{"formula": "Co2 Cu1 Sn1", "sg": "P4/mmm", "xc": "PBEsol", "magnetic moment per atom [μ_B/atom]": 0.3}
{"formula": "Mg3Zn3Y4Mn2", "sg": "I4/mmm", "xc": "HISS", "magnetic moment per atom [μ_B/atom]": 0.7}
{"formula": "F3 In1 V1", "sg": "Pm-3m", "case": "(111) biaxial strain, ε∥ = -3%, ε⊥ = 0", "xc": "PBEsol+U", "magnetic moment per atom [μ_B/atom]": 0.0}
{"formula": "Co5Al", "sg": "Amm2", "xc": "BLYP", "magnetic moment per atom [μ_B/atom]": 1.1}
{"formula": "Fe4Ag5", "sg": "I4/mmm", "case": "on the lattice of Fe4Pt5", "xc": "r²SCAN+rVV10", "magnetic moment per atom [μ_B/atom]": 1.2}
{"formula": "Ni1 O8 Re2", "sg": "P-3m1", "case": "biaxial ε∥ = +1%, (0001) plane", "xc": "PBEsol", "magnetic moment per atom [μ_B/atom]": 0.2}
{"formula": "Sn2Mn2S3Te", "sg": "Pm", "xc": "r2SCAN", "magnetic moment per atom [μ_B/atom]": 0.0}
{"formula": "In2 Mn1 V1", "sg": "F-43m", "xc": "LDA", "remark": "doubtful", "magnetic moment per atom [μ_B/atom]": 0.1}
{"formula": "CuSiO3", "sg": "Pmma", "case": "-1.5% uniaxial strain along [010]", "xc": "PBEsol+SOC", "remark": "not the ground state", "magnetic moment per atom [μ_B/atom]": 0.2}
{"formula": "PdNi2Tl", "sg": "P4/mmm", "xc": "rMS-RPBEl", "magnetic moment per atom [μ_B/atom]": 0.2}
{"formula": "N6 V1 W1 Zr4", "sg": "C2/m", "xc": "LDA", "remark": "not the ground state", "magnetic moment per atom [μ_B/atom]": 0.1}
{"formula": "Ni1 Pt1", "sg": "R-3m", "case": "biaxial ε∥ = +1%, (11-20) plane", "xc": "r²SCAN+rVV10", "magnetic moment per atom [μ_B/atom]": 0.6, "measured": "unstrained Ni0.5Pt0.5 (alloy, Fm-3m): saturation moment per atom = 0.22 μB (average moment per atom)"}
{"formula": "MnCu8", "sg": "I4/mmm", "case": "on the lattice of MnPt8", "xc": "rev-vdW-DF2", "magnetic moment per atom [μ_B/atom]": 0.5}
{"formula": "Ag2 In1 O4 Ti1", "sg": "C2/m", "xc": "LDA", "remark": "not the ground state", "magnetic moment per atom [μ_B/atom]": 0.0}
{"formula": "C5 Cr1 Si3 Ti1", "sg": "P3m1", "xc": "PBEsol", "magnetic moment per atom [μ_B/atom]": 0.2}
{"formula": "Co2 Ni1 Ru2", "sg": "P2/m", "case": "biaxial ε∥ = -1%, (001) plane", "xc": "rev-vdW-DF2", "magnetic moment per atom [μ_B/atom]": 0.7}
{"formula": "FeCu3C6N6", "sg": "P-31m", "xc": "MVS", "magnetic moment per atom [μ_B/atom]": 0.1}
{"formula": "F6 O2 Rh1", "sg": "P-1", "case": "at a pressure of 4 GPa", "xc": "HISS", "magnetic moment per atom [μ_B/atom]": 0.1}
{"formula": "Mn1 Ni1 Pt1 Sc1", "sg": "F-43m", "case": "in the ScMnRhPt lattice", "xc": "rMS-RPBEl", "magnetic moment per atom [μ_B/atom]": 1.2}
{"formula": "Ag1 Co2 Zr2", "sg": "C2/m", "xc": "r2SCAN", "remark": "doubtful: two programs disagree under PBEsol", "magnetic moment per atom [μ_B/atom]": 0.1}
{"formula": "Au2 Br6 Ru1", "sg": "R-3", "case": "in the Ag2RuBr6 lattice", "xc": "TM", "magnetic moment per atom [μ_B/atom]": 0.2}
{"formula": "Co4 Ni1 Ru3", "sg": "C222", "xc": "r2SCAN", "magnetic moment per atom [μ_B/atom]": 1.2}
{"formula": "MnIr3", "sg": "P4/mmm", "case": "+1.5% biaxial strain in the (110) plane", "xc": "PBEsol", "remark": "not the ground state", "magnetic moment per atom [μ_B/atom]": 0.0}
{"formula": "Fe1 Rh2 Sc3", "sg": "P4/mmm", "xc": "HSE06", "magnetic moment per atom [μ_B/atom]": 0.2}
{"formula": "Co6 Lu1 Ti4 Zr1", "sg": "I4/mmm", "xc": "LDA", "magnetic moment per atom [μ_B/atom]": 0.0}
{"formula": "MnIn", "sg": "Pm-3m", "xc": "HISS", "remark": "not the ground state", "magnetic moment per atom [μ_B/atom]": 2.3}
{"formula": "Al1 Cr1 Ni1 Ti1", "sg": "F-43m", "xc": "LDA", "magnetic moment per atom [μ_B/atom]": 0.3}
{"formula": "K2TaRuO6", "sg": "Fm-3m", "xc": "rev-vdW-DF2+SOC", "magnetic moment per atom [μ_B/atom]": 0.1}
{"formula": "F6 K1 Ru1", "sg": "P312", "xc": "r²SCAN+SOC", "magnetic moment per atom [μ_B/atom]": 0.4}
{"formula": "Fe1 Mn3 Ni2", "sg": "P4/mmm", "case": "biaxial ε∥ = -1.5%, (110) plane", "xc": "PBEsol", "magnetic moment per atom [μ_B/atom]": 1.9}
{"formula": "Au1 Mn1 Nb1 Ti1", "sg": "P4mm", "xc": "r2SCAN", "magnetic moment per atom [μ_B/atom]": 0.7}
{"formula": "Mn2GaC", "sg": "C2/m", "xc": "OFR2", "magnetic moment per atom [μ_B/atom]": 1.1}